First-principles data

When La3SnO (space group Pm-3m) is calculated with SCAN, the density of states within about 0.2 eV of the Fermi energy is 0.855 states/eV per atom.
When tetragonal GaMoHf (space group I4mm, no. 107) is calculated with r2SCAN, the formation energy is -0.2 eV/atom.
When trigonal Mg₂SrPAs (space group P3m1, no. 156) is calculated with PBEsol, the atomic volume is 24 A^3/atom.
We ran r2SCAN on rocksalt calcium monoselenide (space group Fm-3m, no. 225) and found that its atomic volume is 26 A^3/atom.
We ran DD-r²SCANH+SOC on tetragonal BiIn₂Pt₄Ti₄Sb (space group I-4, no. 82) (uniaxial strain ∥ [110]: +4.5%) and found that its calculated direct band gap is 0.912 eV.
We ran r2SCAN on tetragonal ordered Mg₀.₅Zn₀.₅Te (space group I-42d, no. 122) (ε_biax = -0.5% in the (110) plane) (remark: without LO-TO splitting) and found that its ω_max(Γ) is 261 1/cm.
When tetragonal In₂SbBi (space group I-42d, no. 122) is calculated with PBEsol, the lowest ω_opt(Γ) (< 0 if imaginary) is 25.96 1/cm.
We ran SevenNet-l3i5 (machine-learned potential) on cubic AlBaF₆ (space group Fm-3m, no. 225) and found that its B0 is 52 GPa.
When rhombohedral Al₄Ga₃Sb₇ (space group R3m, no. 160) is calculated with PBEsol, the elastic tensor component C13 is 27.53 GPa, the elastic tensor component C33 is 103.8 GPa, the elastic tensor component C44 is 26.50 GPa, the Hill-averaged Poisson ratio is 0.262, the calculated Vickers hardness (empirical relation) is 4.525 GPa and the vL (polycrystal) is 4.399 km s⁻¹.
We ran r²SCAN+SOC on LuWO4 (space group P2/c) (at 10 GPa) and found that its atomic volume is 11 A^3/atom.
When CdHg3Se4 (space group P-43m) is calculated with r2SCAN, the formation energy is -0.4 eV/atom.
When PtZnSi4N4 (space group P42/mcm) is calculated with PBEsol, the lowest ω_opt(Γ) (< 0 if imaginary) is -28.40 1/cm, the mean high-frequency relative permittivity is 4.848 and the n∞ (orientational average) is 2.202.
When tetragonal Al₂GaBN₄ (space group I-4, no. 82) (ε_biax = -3% in the (001) plane) is calculated with SOGGA, the elastic strain energy is 19.27 meV/atom and the average in-plane stress (σxx + σyy)/2 (tensile > 0) is -11.39 GPa.
When HgZnSSe (space group Pmm2) is calculated with PBEsol, the formation energy is -0.5 eV/atom.
When rhombohedral PtCaF (space group R-3m, no. 166) is calculated with PET-MAD-S 1.6 (machine-learned potential), the B0 is 94 GPa.
We ran HSE06 on tetragonal AlYSc₃N₅ (space group I4mm, no. 107) (remark: without LO-TO splitting) and found that its ω_max(Γ) is 834 1/cm.
We ran PET-MAD-S 1.6 (machine-learned potential) on orthorhombic In₆P₅N (space group C222, no. 21) and found that its atomic volume is 24 A^3/atom.
When orthorhombic Zr₂SSeTe₂ (space group Imm2, no. 44) is calculated with HSE06, the density of states within about 0.2 eV of the Fermi energy is 0.118 states/eV per atom.
We ran GFN1-xTB (tight binding) on tetragonal ordered In₀.₄Ga₀.₆N (space group I-4m2, no. 119) (remark: without LO-TO splitting) and found that its ω_max(Γ) is 482 1/cm.
When rhombohedral ordered AlAs₀.₂Sb₀.₈ (space group R3m, no. 160) is calculated with PET-OMAD-S (machine-learned potential), the atomic volume is 28 A^3/atom.
When PtK2S2 (Immm) is measured, the volume is 23.82 Å³/atom (diffraction). We ran AM05 on orthorhombic PtK₂S₂ (space group Cmc2₁, no. 36) and found that its atomic volume is 25 A^3/atom.
We ran LDA on Heusler InPd₂Mn (under an applied pressure of 2.5 GPa) (remark: without LO-TO splitting) and found that its ω_max(Γ) is 202 1/cm.
When Ti2NbSb (space group P4/mmm) is calculated with PBEsol (remark: without LO-TO splitting), the ω_max(Γ) is 257 1/cm.
We ran WC on orthorhombic Zn₃Al₃V₂ (space group C222, no. 21) and found that its density of states within about 0.4 eV of the Fermi energy is 0.808 states/eV per atom and its largest atomic spin magnetic moment is 0.000 μ_B.
When monoclinic TiWZrN₂ (space group Cc, no. 9) is calculated with MACE-MPA-0 (machine-learned potential), the VRH shear modulus G is 93.16 GPa, the Young's modulus E in the Hill approximation is 245.5 GPa, the Hill-averaged Poisson ratio is 0.318, the vL (polycrystal) is 6.046 km s⁻¹, the vt (polycrystal) is 3.124 km s⁻¹ and the Debye temperature (elastic) is 452.2 K.
We ran HSE06 on BaSrCuAs2 (space group Cmc21) and found that its calculated electronic band gap is 0.0 eV.
We ran r2SCAN on Ca2AuAg (space group P4/mmm) and found that its ρab (phonon-limited, 300 K) is 11.44 micro-ohm cm, its c-axis electron-phonon resistivity at room temperature is 11.66 micro-ohm cm, its λep is 0.383 and its electronic MFP λe (T = 300 K) is 8.869 nm.
When orthorhombic AlGa₃As₂Sb₂ (space group Pmm2, no. 25) (+1.6% (100) biaxial strain, out-of-plane dimension fixed) is calculated with LDA, the elastic strain energy is 5.589 meV/atom and the average in-plane stress (σxx + σyy)/2 (tensile > 0) is 2.195 GPa.
When tetragonal Cd₅CoLa (space group P4/mmm, no. 123) is calculated with WC, the density of states within about 0.2 eV of the Fermi energy is 1.036 states/eV per atom, the spin polarisation of the electronic states near the Fermi level is -20.71 % and the largest atomic spin magnetic moment is 1.068 μ_B.
When tetragonal ScAgFr₂Br₂Cl₄ (space group I4/mmm, no. 139) is calculated with PBEsol (remark: without LO-TO splitting), the ω_max(Γ) is 280 1/cm.
In the lab, CaCd2Sb2 (P-3m1) at ambient pressure shows a volume of 28.44 Å³/atom (diffraction). When CaCd2Sb2 (space group P-3m1) (at 6 GPa) is calculated with PET-OMAD-S (machine-learned potential), the atomic volume is 25 A^3/atom.
When CaNi2GaSi (space group I4mm) is calculated with r2SCAN, the ρab (phonon-limited, 300 K) is 14.65 micro-ohm cm, the c-axis electron-phonon resistivity at room temperature is 16.41 micro-ohm cm, the λep is 0.369 and the electronic MFP λe (T = 300 K) is 7.491 nm.